When PbBrF (space group P4/nmm) is calculated with DFT-HSE06, the calculated direct band gap is 3.56 eV.
When K₂GeV₃O₁₀ (space group Pna2₁) is calculated with r2SCAN+U, the average volume per atom is 14 Å3/atom.
When xenotime YPO4 (space group I41/amd) is calculated with DFT-r2SCAN, the calculated direct band gap is 6.79 eV. Measurements on it find an optical gap of 8.55 eV (powder, 7 K, exciton peak in VUV luminescence excitation spectrum).
We ran DFT-r2SCAN on LaMgSi (space group P4/nmm) and found that its max. atomic moment is 0.29 μB, its saturation magnetization is 0.13 T, its absolute value of the spin polarization at EF is 3 % and its lowest energy among non-FM spin configurations, referenced to FM is 17.7 meV per magnetic atom.
We ran r2SCAN+rVV10 on SiP₂ (space group P-3m1) and found that its magnetic moment is 0.0 μB per atom.
We ran r2SCAN+rVV10 on NaTe₃ (sodium telluride) (space group P-3c1) and found that its volumetric mass density is 5.27 g/cm³, its decomposition energy (negative if stable) is 6 meV/atom and its E_coh per atom is 2.63 eV/atom.
When Na₂WO₄ (sodium tungsten oxide) (space group C2/c) is calculated with DFT-PBE, the average volume per atom is 13 Å3/atom. Experimentally, Na2WO4 (Fd-3m) has a volume of 13.59 Å³/atom (298 K, diffraction).
We ran r2SCAN+rVV10 on CsPdPO₄ (space group I4/mcm) and found that its shear modulus of elasticity is 12 GPa and its Young's modulus of elasticity is 31 GPa.
We ran DFT-PBE on inverse spinel Mn₂FeO₄ (space group Imma) and found that its volumetric mass density is 5.04 g/cm³, its decomposition energy (negative if stable) is 47 meV/atom, its E_coh per atom is 5.06 eV/atom and its D(EF) is 0.33 per eV per atom.
When La₂ScP₂ (lanthanum scandium phosphide) (space group P4/nmm) is calculated with DFT-r2SCAN, the magnetic moment is 0.0 μB per atom.
When SnCl2 (space group P63/m) is calculated with r2SCAN+rVV10, the average volume per atom is 27 Å3/atom. In the lab, SnCl2 (Pnma) shows a volume of 26.49 Å³/atom (diffraction).
When LuOCl (space group P4/nmm) is calculated with r2SCAN+D4, the average volume per atom is 16 Å3/atom.
We ran r2SCAN+rVV10 on Cd(OH)Cl·4H₂O (space group P1) and found that its calculated band-gap energy is 3.9 eV.
We ran DFT-r2SCAN on quadruple perovskite CaCu₃Mn₄O₁₂ (space group Im-3) and found that its average volume per atom is 9 Å3/atom. In the lab, CaCu3Mn4O12 (Im-3) shows a volume of 9.49 Å³/atom (diffraction).
When TlSb (thallium antimonide) (space group Pm-3m) is calculated with DFT (LDA), the average volume per atom is 27 Å3/atom. Experimentally, it has a volume of 28.76 Å³/atom (diffraction).
We ran r2SCAN+U on NiMnF6 (space group Pn-3) and found that its calculated band-gap energy is 2.6 eV.
We ran DFT-r2SCAN on LuPdSn (space group P-62m) and found that its DOS(EF)/(mean DOS on the fuller side) is 0.76 and its average electronic DOS on the fuller side of EF is 0.47 per eV per atom.
We ran DFT-PBEsol on CsAs₂F₇ (space group P2/c) and found that its average volume per atom is 20 Å3/atom.
We ran DFT-PBE on Y₂(CN₂)₃ (space group C2/m) and found that its magnetic moment is 0.0 μB per atom.
We ran DFT-r2SCAN on RuTe₂ (ruthenium telluride) (space group Pa-3) and found that its average volume per atom is 22 Å3/atom. Experimentally, it has a volume of 21.75 Å³/atom (diffraction).
When Tl2W3Mo3Te6 (space group P-6) is calculated with DFT-r2SCAN, the ΔEf is -0.3 eV/atom.
When wurtzite-stannite Cu₂CdGeS₄ is calculated with DFT-r2SCAN, the average volume per atom is 20 Å3/atom. Experimentally, it has a volume of 19.85 Å³/atom (diffraction).
When NaLiSr2F6 (space group Fm-3m) is calculated with DFT-PBE, the ΔEf is -3.3 eV/atom.
When intermetallic Gd₂MgSn₂ (space group P4/mbm) is calculated with DFT-r2SCAN, the ΔEf is -0.7 eV/atom.